DFT results

In experiments on Hf (P63/mmc) at ambient pressure, the Young's modulus is 141 GPa (97.0 wt% Hf, 2.8 wt% Zr) and the C11 is 181.1 GPa (single crystal, 300 K). In experiments on Hf (hcp, P63/mmc) at ambient pressure, the shear modulus is 54.2 GPa (293 K). In experiments on Hf (α, hcp, P63/mmc) at ambient pressure, the C12 is 77.2 GPa (single crystal, 298 K, adiabatic). PBEsol gives hcp hafnium metal (P63/mmc) (4.5 GPa) an electronic density of states near the Fermi level (within about 0.2 eV) of 0.780 states/eV per atom, an average electron speed at the Fermi level of 3.516 10⁵ m/s, a G_H of 57.84 GPa, a VRH Young's modulus of 151.1 GPa, an elastic tensor component C11 of 209.7 GPa and an elastic tensor component C12 of 88.39 GPa.
r2SCAN predicts that TaWMo2 (Fm-3m) has an electronic density of states near the Fermi level (within about 0.2 eV) of 0.432 states/eV per atom, a G_H of 120.5 GPa, a VRH Young's modulus of 314.6 GPa, an elastic tensor component C11 of 480.7 GPa, an elastic tensor component C12 of 164.3 GPa and an elastic tensor component C44 of 100.3 GPa.
r2SCAN gives metallic rhodium (20 GPa) an electronic density of states near the Fermi level (within about 0.2 eV) of 1.127 states/eV per atom and an average electron speed at the Fermi level of 6.870 10⁵ m/s.
RPBE gives TiMoGe4 (P4/mmm) an electronic density of states near the Fermi level (within about 0.2 eV) of 0.376 states/eV per atom.
TPSS predicts that TaIrCo2 (P4/mmm) has an electronic density of states near the Fermi level (within about 0.2 eV) of 0.716 states/eV per atom and an average electron speed at the Fermi level of 3.242 10⁵ m/s.
In experiments on Nb (Im-3m), the plasma energy is 7.21 eV (from infrared Drude fit, optical) and the product of resistivity and mean free path is 3.7 10⁻¹⁶ Ω m² (the empirical constant of Goodman and Kuhn). LDA predicts that niobium metal has an electronic density of states near the Fermi level (within about 0.2 eV) of 1.438 states/eV per atom, an average electron speed at the Fermi level of 5.859 10⁵ m/s, a Drude plasma energy ħω_p averaged over directions of 9.658 eV and an orientation-averaged ρλ product of 3.752 10⁻¹⁶ Ω m².
PBEsol gives phi-AgIn2 ((001) in-plane biaxial strain of -0.5%) an electronic density of states near the Fermi level (within about 0.2 eV) of 0.394 states/eV per atom, a Drude plasma energy ħω_p averaged over directions of 8.166 eV, an unscreened plasma energy in the basal plane of 8.318 eV, an unscreened plasma frequency along c of 7.854 eV, an orientation-averaged ρλ product of 9.272 10⁻¹⁶ Ω m² and an ab-plane ρ × λ of 9.025 10⁻¹⁶ Ω m².
SCC-DFTB (tight binding) predicts that hcp elemental silver (P63/mmc) (1.5 GPa) has an electronic density of states near the Fermi level (within about 0.2 eV) of 0.339 states/eV per atom and an average electron speed at the Fermi level of 11.51 10⁵ m/s.
PBEsol+SOC gives WSiC2 (R3m) an electronic density of states near the Fermi level (within about 0.2 eV) of 0.362 states/eV per atom and an average electron speed at the Fermi level of 3.395 10⁵ m/s.
LDA gives Mo3Ir (Pm-3n) (remark: doubtful) an electronic density of states near the Fermi level (within about 0.2 eV) of 1.078 states/eV per atom.
revPBE gives LaRuSi3 (I4mm) an electronic density of states near the Fermi level (within about 0.2 eV) of 0.362 states/eV per atom.
PBEsol predicts that TiAl2 (I4/mmm) has an electronic density of states near the Fermi level (within about 0.2 eV) of 0.511 states/eV per atom, an average electron speed at the Fermi level of 4.479 10⁵ m/s, a Drude plasma energy ħω_p averaged over directions of 4.703 eV, an unscreened plasma energy in the basal plane of 4.871 eV, an unscreened plasma frequency along c of 4.347 eV and an orientation-averaged ρλ product of 12.74 10⁻¹⁶ Ω m².